Calculated properties

| crystal | space group | theory | result | observed |
|---|---|---|---|---|
| monoclinic CoCu2Sn4 | No. 12 | PET-OMat-S (machine-learned potential) | G_VRH 37.18 GPa; Young's modulus (Voigt–Reuss–Hill average) 96.57 GPa; Poisson's ratio (Hill) 0.299; polycrystalline longitudinal elastic wave velocity v_l 3.983 km/s; polycrystalline transverse sound velocity 2.134 km/s; Θ_D (elastic) 265.0 K | - |
| rhombohedral Ti3NiTe6 | No. 148 | r²SCAN | density of states within about 0.2 eV of the Fermi energy 0.560 states/eV per atom; G_VRH 32.62 GPa; Young's modulus (Voigt–Reuss–Hill average) 81.23 GPa; C11 100.7 GPa; C12 28.00 GPa; C13 33.59 GPa | - |
| Pb2SeTe | P3m1 | HISS | calculated minimum direct band gap 1.566 eV; C11 42.69 GPa; C12 47.69 GPa; C13 10.39 GPa; C33 56.99 GPa; C44 9.92 GPa | PbSe0.5Te0.5 (alloy, Fm-3m): band gap 0.3 eV (300 K, optical gap) |
| trigonal Sr3Cu2Zn2Sb4 | No. 164 | GGA-PBEsol | formation energy -0.60 eV/atom | - |